{"formula": "MoTa", "sg": "Cmmm, orthorhombic", "xc": "DFT-PBE", "volume [Å³ per atom]": 16.9}
{"formula": "tetragonal perovskite SRO", "sg": "I4/mcm, tetragonal", "xc": "AM05", "net magnetic moment [μB per atom]": 0.26, "experimental value": "SrRuO3 (orthorhombic distorted perovskite (GdFeO3 type), Pnma): saturation moment per atom = 0.28 μB (high-field magnetization)"}
{"formula": "AlBAs2", "sg": "I212121", "case": "-3% uniaxial strain along [001]", "xc": "MACE-MPA-0 (machine-learned potential)", "volume [Å³ per atom]": 18.3}
{"formula": "Ga₃InTe₂Se₂", "sg": "P3m1, trigonal", "xc": "PBE+D3(BJ)", "lattice constant a [Å]": 3.998, "lattice constant c [Å]": 16.38, "density [g/cm³]": 5.399, "mean distance to the nearest neighbour [Å]": 2.580, "shortest distance from Ga to its first shell of neighbours [Å]": 2.446, "longest distance from Ga to its first shell of neighbours [Å]": 2.660}
{"formula": "TaHf₂ScO₈", "sg": "I-4, tetragonal", "case": "+3% equibiaxial strain in (001)", "xc": "DFT-PBEsol", "hole mass (harmonic mean over directions) [m_e]": 1.543, "energy relative to the unstrained cell [meV/atom]": 27.50, "mean in-plane stress, positive in tension [GPa]": 13.20}
{"formula": "AlInCu₂Pt₂", "sg": "P-6m2, hexagonal", "xc": "PET-OMat-S (machine-learned potential)", "lowest optical phonon at the zone centre (negative if imaginary) [cm⁻¹]": -54.07}
{"formula": "NaNbS2", "sg": "P63/mmc", "case": "-3% biaxial strain in the (10-10) plane", "xc": "PET-OMAD-S (machine-learned potential)", "volume [Å³ per atom]": 16.8, "experimental value": "unstrained NaNbS2 (P63/mmc): volume = 17.81 Å³/atom (diffraction)"}
{"formula": "W₄S₃Se₅", "sg": "Cm, monoclinic", "case": "Cm ordering, 45% unlike pairs", "xc": "r²SCAN+D3(BJ)", "volume [Å³ per atom]": 19.6}
{"formula": "ilmenite magnesium metastannate", "case": "-1% equibiaxial strain in (0001)", "xc": "WC", "hole mass (harmonic mean over directions) [m_e]": 1.832, "energy relative to the unstrained cell [meV/atom]": 2.445, "mean in-plane stress, positive in tension [GPa]": -3.437}
{"formula": "double perovskite Cs2AgInBr6", "sg": "Fm-3m", "xc": "hybrid DFT (HSE06)", "calculated smallest direct gap [eV]": 1.371, "experimental value": "optical gap = 2.36 eV (powder, diffuse reflectance)"}
{"formula": "Zn4SeTe3", "sg": "Pm", "xc": "DFT (LDA)", "remark": "without LO-TO splitting", "highest zone-center phonon frequency [cm⁻¹]": 218}
{"formula": "SnIn₂CdO₆", "sg": "P-6m2, hexagonal", "xc": "MACE-MPA-0 (machine-learned potential)", "bulk modulus [GPa]": 92}
{"formula": "In4GaAsSb4", "sg": "R3m", "xc": "TPSS", "remark": "doubtful: it includes the strain energy of another functional's geometry", "formation energy [eV per atom]": -0.09}
{"formula": "Au₆Cs₄S₅", "sg": "P31m, trigonal", "case": "+1% axial strain in the [0001] direction", "xc": "DFT-PBEsol", "lowest optical phonon at the zone centre (negative if imaginary) [cm⁻¹]": 21.13, "mean electronic relative permittivity": 4.584, "long-wavelength refractive index (mean over directions)": 2.141, "birefringence (extraordinary less ordinary index)": -0.282}
{"formula": "NiTi₃Si₄", "sg": "Pm, monoclinic", "xc": "DFT-PBEsol", "mean distance from the Ni site to its 7 nearest neighbours [Å]": 2.444}
{"formula": "MnNi", "sg": "R-3m, rhombohedral", "case": "+3% equibiaxial strain in (0001)", "xc": "MACE-MPA-0 (machine-learned potential)", "energy relative to the unstrained cell [meV/atom]": 9.570, "mean in-plane stress, positive in tension [GPa]": 3.991}
{"formula": "Li2NbOsN6", "sg": "R-3", "xc": "WC", "remark": "doubtful: it includes the strain energy of another functional's geometry", "formation energy [eV per atom]": 0.28}
{"formula": "Hf₂SnBaO₆", "sg": "Amm2, orthorhombic", "xc": "MACE-MPA-0+D3(BJ) (machine-learned potential)", "lowest optical phonon at the zone centre (negative if imaginary) [cm⁻¹]": -65.55}
{"formula": "InGa3Se3S", "sg": "P3m1", "case": "+1.5% uniaxial strain along [0001]", "xc": "r²SCAN+rVV10", "mean electron effective mass [electron masses]": 0.16}
{"formula": "Ga₅P₄As", "sg": "R3m, rhombohedral", "xc": "DFT (r2SCAN)", "mean electron effective mass [electron masses]": 0.31}
{"formula": "Ti₄O₅", "sg": "I4/m, tetragonal", "case": "pressurized to 12 GPa", "xc": "DFT-PBE", "calculated band gap [eV]": 0.00}
{"formula": "Fe₈MoW₃", "sg": "P3m1, trigonal", "xc": "DFT-PBE", "remark": "doubtful", "net magnetic moment [μB per atom]": 0.40}
{"formula": "Al₄NiIrRu₂", "sg": "R-3m, rhombohedral", "xc": "PET-OMat-S (machine-learned potential)", "formation energy [eV per atom]": -0.78}
{"formula": "GaAlNSb", "sg": "R3m", "case": "at 2 GPa", "xc": "PBE+D3(BJ)", "calculated band gap [eV]": 0.00}